Calculated properties

crystal	space group	case	theory	result	expt.
Nowotny–Juza LiCdP	-	-	r2SCAN	cohesion energy 2.59 eV per atom	-
CsB₃O₅	#19	on the r2SCAN structure	PBE0	calculated direct band gap 8.01 eV	optical gap = 7.42 eV (absorption edge)
AuIn2	Fm-3m	-	BEEF-vdW	incompressibility 41 GPa	-
CsSbSe2	P21/c	-	r²SCAN+rVV10	unit-cell parameter a 7.569 angstrom; unit cell dimension b 10.193 angstrom; c-axis length 7.477 angstrom; lattice angle β 102.74 degrees	-
hexagonal ReB₂	#194	-	optB88-vdW	unit-cell parameter a 2.917 angstrom; c-axis length 7.514 angstrom	a = 2.9, c = 7.478 Å (diffraction)
ZnWO₄	#13	-	vdW-DF2	speed of sound for longitudinal waves 4.85 km/s; shear wave velocity 2.26 km/s; θD 324 K	-
B2 ScIr	Pm-3m	-	PBEsol	volume 16.2 Å3/atom	volume = 16.48 Å³/atom (diffraction)
sillenite Bi₁₂TiO₂₀	-	-	HSE06+D3	calculated direct band gap 3.95 eV	-